DFT results

ZnMnTe₂ (10-10) surface (P-3m1, No. 164), 14.2 Å thin film by DFT-LDA => magnetic moment 1.17 μB per atom
Mo₃WZrHf (R3m, No. 160), Ta substituting for Mo (Ta_Mo), site fraction 1/12 by r2SCAN meta-GGA => density of states within about 0.4 eV of the Fermi level 0.520 states/eV per atom
Ge₃Si₁₃ (Cm, No. 8), P substituting for Si (P_Si) (site 6 of 13), site fraction 1/26 by DFT (PBEsol) => theoretical gap between filled and empty levels 0.000 eV
B-Ta2O5 (C2/c) by DFT (PBEsol) => volume 12.0 Å³ per atom; vs measured: Ta2O5 (Pmmm): volume 12.73 Å³/atom (diffraction)
Ge₂STe (010) surface (Cm, No. 8), 6.0 Å thin film by PET-OMat-S (machine-learned potential) => surface energy 0.32 J/m²
half-Heusler ScPdSb (F-43m) by MACE-MPA-0 (machine-learned potential) => volume 21.5 Å³ per atom
Pd2Si (P31m), neutral Si vacancy (site 1 of 2), 27-atom cell by DFT (PBEsol) => density of states within about 0.4 eV of the Fermi level 0.333 states/eV per atom
GaInSSe (R3m, No. 160), ultrathin sheet, 1L by revPBE => electron affinity 4.34 eV
CSi₂N₄ (010) surface (P2₁/m, No. 11), 5.5 Å thin film by SevenNet-0+D3(BJ) (machine-learned potential) => surface energy 1.01 J/m²
SnCO₄ (100) surface (I-4, No. 82), 9.7 Å thin film by HSE06@PBE => theoretical band gap 3.74 eV
MoVB₄ (Pmmm, No. 47), neutral vanadium antisite on the Mo site, 24-atom supercell by r2SCAN meta-GGA => density of states within about 0.4 eV of the Fermi level 0.404 states/eV per atom
Bi₂Sb₂Se₃Te₃, ultrathin sheet by HSEsol (remark: doubtful) => ionization energy 6.03 eV
SnGe₃Se₂Te₂ (Cm, No. 8) by r2SCAN meta-GGA (remark: doubtful) => electron effective mass 0.33 electron masses
Na₃BP₂ (P2₁/c, No. 14) by vdW-DF-cx => formation energy -0.33 eV per atom
Pt4SiGe (I41/amd) by DFT (PBE) => density of states within about 0.4 eV of the Fermi level 0.271 states/eV per atom
Bi₄SeS₃I₄ (Pm, No. 6) by DFT-LDA => formation energy -0.60 eV per atom
Al₈C₄SO₃ (R3m, No. 160) by MACE-MPA-0 (machine-learned potential) (remark: doubtful: it relaxed to a cell whose proportions differ from the given one's by over 8%) => bulk modulus 68 GPa
SiSSe (P3m1, No. 156) by optB86b-vdW => volume 19.9 Å³ per atom
PtSeTe (P3m1, No. 156), ultrathin sheet, 5L by PBE+D3(BJ) => mean distance to the nearest neighbour 2.607 Å, height between the outermost atoms 22.43 Å, mean spacing of the layers 4.939 Å
Cr₄CdMgSe₈ (F-43m, No. 216) by PBEsol+U => hole mass (harmonic mean over directions) 0.469 m_e, largest spin moment on one atom 3.401 μB, energy of mixing from CdCr2Se4 and MgCr2Se4 in the Fd-3m structure -0.094 meV/atom
MoReS4 (C2/m), sheet, 1 layer by PBE+D3(BJ) => mean distance to the nearest neighbour 2.391 Å, height between the outermost atoms 3.304 Å, lattice constant a 3.101 Å, lattice constant b 5.494 Å
corundum-type indium sesquioxide (0001) surface (R-3c, No. 167), 7.4 Å thin film by DFT (PBE) => mean distance to the nearest neighbour 2.082 Å, distance between the film's outermost nuclei 4.955 Å, shortest distance between two atoms 2.003 Å
HfSSe (P-3m1, No. 164), neutral missing Se atom (v_Se), 24-atom supercell by DFT-LDA (remark: doubtful) => net spin moment of the cell 0.338 μB, largest spin moment on one atom 0.033 μB
Y2GeSiO7 (Cm), neutral Ge-on-Si antisite, 55-atom cell, from the pure elements by DFT (PBEsol) => formation energy 3.48 eV
Sn3SiGe4 (Cm), Al substituting for Sn (site 1 of 3), 1 in 12 by PET-MAD-S 1.6 (machine-learned potential) => substitution energy -0.12 eV
GaAl₃Pt₂ (Pn-3m, No. 224) by r2SCAN meta-GGA => highest zone-centre vibration of the computed cell 312.0 cm⁻¹, energy of mixing from PtGa2 and PtAl2 in the Fm-3m structure -2.546 meV/atom
SnGe (Imm2, No. 44) by DFT (PBE) => formation energy 0.06 eV per atom
rock-salt calcium monoselenide (Fm-3m, No. 225), neutral missing Ca atom (v_Ca), 32-atom simulation cell, Se-rich chemical potentials by SevenNet-l3i5 (machine-learned potential) => formation energy 1.54 eV
Ca₆SiGeO₂ (Imm2, No. 44) by DFT (PBEsol) => energy of mixing from Ca3GeO and Ca3SiO in the Imma structure 0.104 meV/atom
HfZrO₄ (hafnium zirconate) (P2₁/m, No. 11), (010) surface, 3.6 Å thin film by HSE06@PBE => theoretical smallest direct gap 5.495 eV
wurtzite AlN (P63mc), (10-10) surface, 13.5 Å film by HSE06@PBE => ionization energy 6.56 eV; vs measured: AlN (P63mc): ionisation energy 9.5 eV (air-exposed epitaxial film, unchanged after sputter and anneal, synchrotron ARUPS)
NbTiSr₂O₆ (I4/m, No. 87) by AM05 => theoretical band gap 0.00 eV